{"compound": "Ti₂CS MAX phase", "method": "revTPSS", "modulus of elasticity in shear (isotropic) [GPa]": 143, "polycrystalline elastic modulus E [GPa]": 342, "polycrystalline Poisson's ratio ν": 0.197, "C11 [GPa]": 347, "C12 [GPa]": 99.0, "C13 [GPa]": 108, "observed": "shear modulus = 129 GPa (polycrystal, sound velocity), Young's modulus = 292 GPa (hexagonal MAX phase, polycrystal, 298 K, sound velocities), Poisson's ratio = 0.16 (ultrasonic pulse-echo sound velocities)"}
{"compound": "Pb₅Ge₃O₁₁ (lead germanate)", "space_group": "P3, #143", "method": "B3LYP", "modulus of elasticity in shear (isotropic) [GPa]": 19.7, "polycrystalline elastic modulus E [GPa]": 47.9, "polycrystalline Poisson's ratio ν": 0.220, "C11 [GPa]": 60.2, "C12 [GPa]": 21.3, "C13 [GPa]": 9.1, "observed": "shear modulus = 23.91 GPa (trigonal, single crystal, 298 K, Hill average of single-crystal constants, adiabatic, resonance), Poisson's ratio = 0.248 (trigonal, single crystal, 298 K, Hill average of single-crystal constants, adiabatic, resonance), C11 = 68 GPa (298 K, ultrasonic), C12 = 25.2 GPa (298 K, ultrasonic pulse superposition), C13 = 17.9 GPa (298 K, ultrasonic pulse superposition)"}